## Li2BaO2 (P-3m1)
r2SCAN+rVV10 results
average volume per atom: 13.6 Å³/atom

## Ba<sub>4</sub>In<sub>2</sub>Ti<sub>2</sub>O<sub>11</sub> (Amm2, #38)
HSE06 results
net spin moment: 0.00 Bohr magnetons per atom

## NaVO<sub>2</sub>F<sub>2</sub> (P2<sub>1</sub>, #4)
PBE results
average volume per atom: 13.5 Å³/atom
experimental value: volume = 12.96 Å³/atom (diffraction)

## Pt<sub>2</sub>Si (Fm-3m, #225)
PBE results
theoretical band gap: 0.00 eV

## SbOCl<sub>2</sub> (P-1, #2)
r2SCAN+D4 results
crystal density: 3.56 g/cm3

## Sr<sub>2</sub>CoO<sub>3</sub>F (Fmm2, #42)
r2SCAN+U results
net spin moment: 0.00 Bohr magnetons per atom

## Dion–Jacobson layered perovskite CsLaNb<sub>2</sub>O<sub>7</sub>
PBE results
ΔH<sub>f</sub>: -2.83 eV per atom

## Zr<sub>2</sub>TiVO<sub>8</sub> (I-42m, #121)
HSE06 results
theoretical band gap: 2.14 eV

## SiH3Cl (Cmc21)
r2SCAN+D4 results
crystal density: 1.30 g/cm3
energy relative to the most stable decomposition products: 8 meV atom⁻¹

## cubic Co<sub>3</sub>O<sub>4</sub>
PBE results
theoretical band gap: 0.35 eV

## VO(PO<sub>4</sub>) (C2, #5)
r2SCAN+rVV10 results
crystal density: 3.52 g/cm3
energy relative to the most stable decomposition products: 23 meV atom⁻¹
cohesion energy: 5.70 eV per atom

## Ag<sub>3</sub>Hg<sub>2</sub> (R-3m, #166), no spin
r2SCAN results
crystal density: 12.08 g/cm3
cohesion energy: 1.86 eV per atom
density of states at the Fermi energy: 0.265 per eV per atom
experimental value: Ag3Hg2 (paraschachnerite, Cmcm): density = 12.98 g/cm³